Calculated properties

At the rigid-ion Morse (force field) level, orthorhombic CaZn3O4 [Amm2] shows a volume of 13.8 Å³/atom. At the SevenNet-l3i5 (machine-learned potential) level, tetragonal TlAlH4 [P4/mmm] shows an energy relative to the I4/mcm structure of 0.070 meV/atom. According to r2SCAN meta-GGA, orthorhombic Mo3Ge2Si4 [Fmm2] has a density of states within about 0.2 eV of the Fermi level of 0.077 states/eV per atom. According to DFT (PBE), LiInIr4O8 [F-43m] (+2% biaxial strain in the (001) plane) has a density of 9.441 g/cm³, a mean distance to the nearest neighbour of 2.101 Å, a shortest distance from Li to its first shell of neighbours of 2.200 Å, a longest distance from Li to its first shell of neighbours of 2.200 Å and a strain normal to the (001) plane of -2.452 %. According to SCAN, TiBiFe2O6 [R3] (remark: not the ground state) has a density of states within about 0.2 eV of the Fermi level of 0.459 states/eV per atom, a spin polarisation near the Fermi level of -100 % and a largest spin moment on one atom of 3.913 μB. According to PET-MAD-S 1.6 (machine-learned potential), tetragonal Ti5Se4 [I4/m] has a volume of 18.2 Å³/atom. According to MACE-MPA-0 (machine-learned potential), monoclinic PdNi3 [C2/m] (+2.4% [001] uniaxial strain) has an energy relative to the unstrained cell of 2.939 meV/atom and a uniaxial stress, positive in tension of 3.353 GPa. According to PET-OMat-S (machine-learned potential), trigonal HfNb2CN2 [P-3m1] has a formation energy of -1.13 eV/atom. According to PBE+D3, monoclinic Si8C7Ge [Pm] (ε_biax = +2% in the (100) plane, all other strains zero) has a density of states within about 0.4 eV of the Fermi level of 0.078 states/eV per atom. At the DFT (PBEsol) level, MnFeNi2 [Pmmm] (remark: not the ground state) shows a lattice constant a of 2.442 Å, a lattice constant b of 3.550 Å, a lattice constant c of 4.901 Å, a density of 8.916 g/cm³, a mean distance to the nearest neighbour of 2.442 Å and a shortest distance from Fe to its first shell of neighbours of 2.442 Å. At the GFN1-xTB (tight binding) level, BAs [P63/mmc] (-1% biaxial strain in the (0001) plane) (remark: without LO-TO splitting) shows a highest zone-center phonon frequency of 902 cm-1. As measured, unstrained BAs (zinc blende, F-43m) has a highest zone-centre phonon of 697.7 cm⁻¹ (single crystal, Raman spectroscopy). According to LDA (VWN), rhombohedral SiSn [R-3m] has a density of states within about 0.2 eV of the Fermi level of 0.226 states/eV per atom and a mean Fermi velocity of 4.454 10⁵ m/s. At the SevenNet-0 (machine-learned potential) level, rhombohedral InGaO3 [R-3] (-0.8% [0001] uniaxial strain) shows an energy relative to the unstrained cell of 0.421 meV/atom and a uniaxial stress, positive in tension of -1.447 GPa. At the DFT (PBE) level, tetragonal Cs2InBiBrCl5 [I4mm] shows a hole mass (harmonic mean over directions) of 0.188 m_e. At the PBE+D3(BJ) level, tellurium-I (+2% (0001) biaxial strain) shows a lowest optical phonon at the zone centre (negative if imaginary) of 81.69 cm⁻¹. According to HSEsol, CuPt-ordered InGaAs2 [R3m] has a computed smallest direct gap of 0.414 eV. As measured, Ga0.5In0.5As (alloy, F-43m) has a band gap of 0.72 eV (polycrystal, 300 K, direct, n = 5e16 to 2.5e18 cm-3, photoconductivity). At the EAM (force field) level, trigonal Fe2Co5Ni3 [P3m1] shows a lowest optical phonon at the zone centre (negative if imaginary) of 38.66 cm⁻¹. According to DFT-LDA, monoclinic ZrW2Mo [P2/m] has a density of states within about 0.2 eV of the Fermi level of 0.771 states/eV per atom and a mean Fermi velocity of 5.050 10⁵ m/s. According to DFT (PBEsol), ferroelectric lithium tantalate (-1.6% [0001] uniaxial strain) has an energy relative to the unstrained cell of 1.902 meV/atom and a uniaxial stress, positive in tension of -3.564 GPa. At the vdW-DF-cx level, CdGa2GeO6 [P-3m1] shows a computed band gap of 0.00 eV. At the PW91 level, calcite (calcium carbonate) (at 4 gigapascals) shows a computed smallest direct gap of 5.209 eV. At the DFT-LDA level, orthorhombic Ba4CaZr5O15 [Cmmm] (remark: doubtful: it includes the strain energy of another functional's geometry) shows a formation energy of -3.64 eV/atom. According to DFT (PBE), tetragonal zirconium dioxide (-3.6% (110) biaxial strain) has an energy relative to the unstrained cell of 39.77 meV/atom and a mean in-plane stress, positive in tension of -16.39 GPa. At the SevenNet-l3i5+D3(BJ) (machine-learned potential) level, Li3AgCl4 [R-3m] (remark: without LO-TO splitting) shows a highest zone-center phonon frequency of 404 cm-1. At the DFT (PBE) level, hexagonal V2SeS [P-6m2] (remark: not the ground state) shows a density of states within about 0.2 eV of the Fermi level of 0.723 states/eV per atom, a mean Fermi velocity of 2.006 10⁵ m/s, a spin polarisation near the Fermi level of 31.86 % and a largest spin moment on one atom of 1.626 μB. According to r2SCAN meta-GGA, orthorhombic Ir2NbVO8 [Pmmm] has a net magnetic moment of 0.05 μB/atom. According to DFT (PBE), orthorhombic SrAg2 [Imma] has a longest distance from Sr to its first shell of neighbours of 4.237 Å. At the HSE06 hybrid DFT level, pretulite (scandium phosphate) (-0.75% [110] uniaxial strain) shows a computed band gap of 6.78 eV. Experiment gives unstrained ScPO4 (I41/amd) an optical gap of 7.5 eV (powder, exciton peak in VUV luminescence excitation spectrum). At the PBE+D3(BJ) level, orthorhombic AlGa3N4 [Pmm2] shows a computed band gap of 1.33 eV. As measured, AlGa3N4 (alloy, P63mc) has a band gap of 3.95 eV (film, 106 nm, 300 K, spectroscopic ellipsometry). At the DFT (PBE) level, rhombohedral BAl5N6 [R3] shows a volume of 9.8 Å³/atom. According to PET-OMat-S (machine-learned potential), hexagonal tungsten mononitride (WN) [P6_3mc] has a volume of 12.0 Å³/atom. Experimentally, WN (P-6m2) has a volume of 10.23 Å³/atom (diffraction). According to GFN1-xTB (tight binding), monoclinic Ti4V3N7 [C2/m] (+1% [100] uniaxial strain) has a volume of 8.4 Å³/atom.